tetragonal CaAg2InS4 (calcium silver indium sulfide) in I-42m; HSE06 (remark: without LO-TO splitting); highest zone-center phonon 322 cm-1
Au2AgCoIn2 in P-4m2; r2SCAN (remark: not the ground state); lowest optical phonon at the zone centre (negative if imaginary) 55.61 cm⁻¹
tetragonal AlInNi2Pt2Ti2 in P-4m2, -1% uniaxial strain parallel to [001]; PBEsol (remark: without LO-TO splitting); highest zone-center phonon 326 cm-1
tetragonal intermetallic NbMnRu2 in P4/mmm; PBEsol; magnetic moment 0.93 μB/atom
rhombohedral Li4PbSb2 (lithium lead antimonide) in R-3m; r²SCAN+rVV10; hole mass (harmonic mean over directions) 0.414 m_e
monoclinic WSeTe in C2/m, -3% biaxial (100) strain at constant perpendicular cell length; vdW-DF-cx; calculated band gap 0.00 eV
AlB2 in P6/mmm, +0.5% uniaxial strain along [0001]; HISS (remark: without LO-TO splitting); highest zone-center phonon 1042 cm-1 [expt.: unstrained AlB2 (hexagonal AlB2-type, P6/mmm): highest zone-centre phonon = 980 cm⁻¹ (Raman scattering)]
trigonal ScIn2N3 (scandium indium nitride) in P-3m1; GW (G0W0 from HSE06); calculated band gap 2.26 eV
tetragonal Pt2CaB2C in I4/mmm, lattice fixed to that of SrPt2B2C; PBEsol; resistivity at 300 K 20.1 μΩ cm
rhombohedral ScNbP2 (scandium niobium phosphide) in R-3m; r2SCAN; calculated band gap 0.00 eV
scheelite-type yttrium orthovanadate in I41/a; LDA; calculated band gap 2.83 eV [expt.: YVO4 (zircon, I41/amd): band gap = 3.8 eV (single crystal, optical absorption and reflectance)]
Cu2B2STe3 in C2; r2SCAN (remark: doubtful); mean electronic relative permittivity 10.57; long-wavelength refractive index (mean over directions) 3.252
In2Al5As4Bi3 in R3m, +0.8% uniaxial strain along [1-100]; r2SCAN; lattice constant a 4.320 Å; lattice constant c 74.10 Å; density 5.401 g/cm³; mean distance to the nearest neighbour 2.567 Å; shortest distance from Al to its first shell of neighbours 2.462 Å; longest distance from Al to its first shell of neighbours 2.732 Å
Ge5Sn in P21; PBEsol; mean distance from the Sn site to its 4 nearest neighbours 2.667 Å
monoclinic Sb2O2S in C2/c; HSE06; calculated band gap 1.58 eV
orthorhombic Hg2ZnSSe2 in Cmc21; r2SCAN; lowest optical phonon at the zone centre (negative if imaginary) 22.94 cm⁻¹; mean lattice thermal conductivity at 300 K 0.741 W/(m K); mean lattice thermal conductivity at 300 K with a single isotope of each element 0.744 W/(m K)
monoclinic Nb2TiCN2 in Cm; rev-vdW-DF2; density of states within about 0.2 eV of the Fermi level 0.611 states/eV per atom
tetragonal intermetallic Ni3Sn in I4/mmm, (110)-plane biaxial strain: -3%; SOGGA; density of states within about 0.2 eV of the Fermi level 0.638 states/eV per atom; mean Fermi velocity 4.135 10⁵ m/s; energy relative to the unstrained cell 20.61 meV/atom; mean in-plane stress, positive in tension -8.290 GPa
tetragonal intermetallic Hf2MoIn in P4/mmm, at 6 GPa; optB86b-vdW; calculated band gap 0.00 eV
cubic Ra2ZrSnO6 (radium zirconium tin oxide) in Fm-3m; LDA; formation energy -3.06 eV/atom
Sc3ZrTi2Co6 in Cmmm; r2SCAN (remark: doubtful); density of states within about 0.4 eV of the Fermi level 0.405 states/eV per atom; spin polarisation near the Fermi level 53.08 %; highest zone-centre vibration of the computed cell 301.4 cm⁻¹; largest spin moment on one atom 1.279 μB; energy of mixing from ScTiCo2 and ScZrCo2 in the P4/mmm structure 10.56 meV/atom
monoclinic HgBa2AsSb in P21/m; HSE03; volume 37.3 Å³/atom
monoclinic SnSi7 (tin silicide) in Cm; PBEsol; volume 21.6 Å³/atom
rhombohedral Ga2InB2P5 in R3m; PET-OMAD-S (machine-learned potential); shear modulus (Hill average) 52.00 GPa; Young's modulus (Hill average) 131.7 GPa; elastic constant C11 151.7 GPa; elastic constant C12 55.10 GPa; elastic constant C13 54.85 GPa; elastic constant C33 225.8 GPa
trigonal LuBaO6Cl in P312; LDA (remark: doubtful); hole mass (harmonic mean over directions) 3.365 m_e
tetragonal Mg3GeTe4 in I-42m; SevenNet-0 (machine-learned potential); volume 35.3 Å³/atom
trigonal SnGe (tin germanide) in P3m1, (11-20)-plane biaxial strain: -0.75%; revTPSS; energy relative to the unstrained cell 1.035 meV/atom; mean in-plane stress, positive in tension -0.823 GPa
trigonal TaVN2 (tantalum vanadium nitride) in P321; PET-OMAD-S (machine-learned potential); volume 10.3 Å³/atom
tetragonal intermetallic TiRhAg2 in I4/mmm, at 1.5 GPa; PET-OMat-S (machine-learned potential); volume 15.8 Å³/atom
tetragonal Ba4Ge3O10 in I4/mmm; MACE-MPA-0 (machine-learned potential); bulk modulus 115 GPa
trigonal AgC2N3 in P3121; HISS; calculated band gap 5.08 eV
ScNbRuFe in F-43m; PBEsol; calculated band gap 0.00 eV